{"compound": "hcp Ag", "space_group": "#194", "method": "GFN1-xTB (tight binding)", "remark": "without LO-TO splitting", "highest phonon wavenumber at q = 0 (without LO–TO splitting) [cm^-1]": 163}
{"compound": "silver copper sulfide (AgCuS)", "space_group": "#63", "method": "GGA-PBEsol", "first-shell Cu bond distance (max.) [Å]": 2.258}
{"compound": "silver manganese chromium oxide (Ag₂MnCr₃O₈)", "space_group": "#160", "method": "PBE+U", "maximum local spin moment [μ_B]": 4.550}
{"compound": "rutile TiO₂", "space_group": "#136", "method": "SevenNet-0 (machine-learned potential)", "atomic volume [Å³/atom]": 10.7, "experimental value": "volume 10.41 Å³/atom (diffraction)"}
{"compound": "rock salt HfC", "system": "uniaxially strained by -3% along [001]", "method": "GGA-PBE", "softest optical mode frequency at q = 0 (negative if unstable) [cm^-1]": 408.4}
{"compound": "strontium calcium hafnium oxide (SrCaHf₂O₆)", "space_group": "#121", "method": "MACE-MPA-0 (machine-learned potential)", "atomic volume [Å³/atom]": 13.5}
{"compound": "sodium bismuth zirconium oxide (NaBiZr₂O₆)", "space_group": "#146", "system": "biaxially strained by +1% in the (10-10) plane", "method": "r²SCAN", "softest optical mode frequency at q = 0 (negative if unstable) [cm^-1]": 101.1, "average electronic part of the relative permittivity": 4.726, "orientationally averaged refractive index in the long-wavelength limit": 2.174}
{"compound": "Ge₁₅Si", "space_group": "#156", "method": "RPBE", "computed energy gap [eV]": 0.00}
{"compound": "intermetallic NbMn", "space_group": "#166", "method": "GGA-PBEsol", "heat of formation [eV per atom]": 0.33}
{"compound": "β-Si₃N₄", "space_group": "#176", "system": "biaxially strained by -1.6% in the (0001) plane", "method": "GGA-PBE", "remark": "doubtful: it includes the strain energy of another functional's geometry", "E_strained − E_unstrained [meV atom⁻¹]": 24.13}
{"compound": "VW3Si8", "space_group": "Immm", "method": "GGA-PBE", "computed energy gap [eV]": 0.00}
{"compound": "AlBAs₂", "space_group": "#187", "method": "r²SCAN+rVV10", "remark": "doubtful: it relaxed to a cell whose proportions differ from the given one's by over 8%", "computed minimum direct band gap [eV]": 0.542}
{"compound": "barium manganese nickel oxide (Ba₂MnNiO₆)", "space_group": "#123", "method": "MACE-MPA-0 (machine-learned potential)", "bulk modulus B_0 [GPa]": 98}
{"compound": "thallium gallium antimonide (Tl₆GaSb)", "space_group": "#187", "method": "rev-vdW-DF2", "density of states N(E) averaged over approximately E_F ± 0.2 eV [states/eV per atom]": 0.464}
{"compound": "cadmium tantalum oxide (Cd₂Ta₂O₇)", "space_group": "#227", "system": "biaxially strained by +1.5% in the (001) plane", "method": "CHGNet 0.3.0 (machine-learned potential)", "atomic volume [Å³/atom]": 13.4, "experimental value": "unstrained Cd2Ta2O7 (Fd-3m): volume 12.71 Å³/atom (diffraction)"}
{"compound": "yttrium tantalum oxide (YTaO₄)", "space_group": "#4", "method": "GGA-PBEsol", "heat of formation [eV per atom]": -3.28, "experimental value": "YTaO4 (M' monoclinic, P2/c): formation enthalpy -2067 kJ/mol (powder, 298 K, oxide melt solution calorimetry with literature oxide enthalpies)"}
{"compound": "ZrNb2N3", "space_group": "P-3m1", "system": "at 6 GPa", "method": "GGA-PBEsol", "atomic volume [Å³/atom]": 10.7}
{"compound": "SnSi₄C₅", "space_group": "#160", "system": "biaxially strained by +0.75% in the (10-10) plane", "method": "PBE+D3(BJ)", "computed minimum direct band gap [eV]": 2.460}
{"compound": "GeSi", "space_group": "#225", "method": "GFN1-xTB (tight binding)", "atomic volume [Å³/atom]": 18.4}
{"compound": "CaCdS₂O₈", "space_group": "#38", "system": "+2.4% axial strain along [100] at fixed cross-section", "method": "GGA-PBEsol", "computed minimum direct band gap [eV]": 3.846}
{"compound": "cubic CaSnO₃", "method": "GLLB-SC", "remark": "doubtful", "directional harmonic mean hole mass ⟨1/m_h*⟩⁻¹ [m0]": 1.153}
{"compound": "HfZrN₂O", "space_group": "#8", "method": "mBJ", "directional harmonic mean hole mass ⟨1/m_h*⟩⁻¹ [m0]": 1.086}
{"compound": "chalcopyrite-type ZnSnSb₂", "system": "uniaxially strained by -0.8% along [001]", "method": "BLYP+D3", "atomic volume [Å³/atom]": 33.0}
{"compound": "TaNbC2", "space_group": "R-3m", "method": "GGA-PBEsol", "density of states N(E) averaged over approximately E_F ± 0.2 eV [states/eV per atom]": 0.352}
{"compound": "hafnium titanium tantalum silicide (HfTi₂TaSi₈)", "space_group": "#6", "system": "at a pressure of 6 GPa", "method": "r²SCAN", "density of states N(E) averaged over approximately E_F ± 0.4 eV [states/eV per atom]": 0.321}
{"compound": "TaAl₅C₄Si₂", "space_group": "#164", "method": "DFT-LDA", "computed energy gap [eV]": 0.00}
{"compound": "YCu2GaO4", "space_group": "P-3m1", "method": "MACE-MPA-0 (machine-learned potential)", "bulk modulus B_0 [GPa]": 117}
{"compound": "Zr₄CAs₄", "space_group": "#139", "system": "biaxially strained by +4.5% in the (001) plane", "method": "GGA-PBEsol", "computed energy gap [eV]": 0.00}
{"compound": "ZnTe", "space_group": "P63/mmc", "system": "at 1 GPa", "method": "GGA-PBE", "density of states N(E) averaged over approximately E_F ± 0.2 eV [states/eV per atom]": 0.255, "Fermi-surface average of v_F [10⁵ m/s]": 5.650}
{"compound": "zinc blende SnC", "method": "DFT-LDA", "ΔE relative to Imm2 [meV atom⁻¹]": -260.1}
{"compound": "cobalt nickel silicide (CoNiSi₄)", "space_group": "#12", "system": "biaxially strained by -0.8% in the (001) plane", "method": "GGA-PBEsol", "lattice parameter a [Å]": 12.41, "lattice constant b [Å]": 3.739, "lattice parameter c [Å]": 6.580, "mass per unit volume [g/cm3]": 5.073, "mean NN distance [Å]": 2.288, "minimum first-shell distance around Ni [Å]": 2.300}
{"compound": "rock-salt CsBr", "space_group": "Fm-3m", "system": "at 3 GPa", "method": "GGA-PBEsol", "average electronic part of the relative permittivity": 2.934, "experimental value": "CsBr (CsCl type, Pm-3m) at ambient pressure: electronic permittivity 2.8 (infrared reflectivity oscillator fit)"}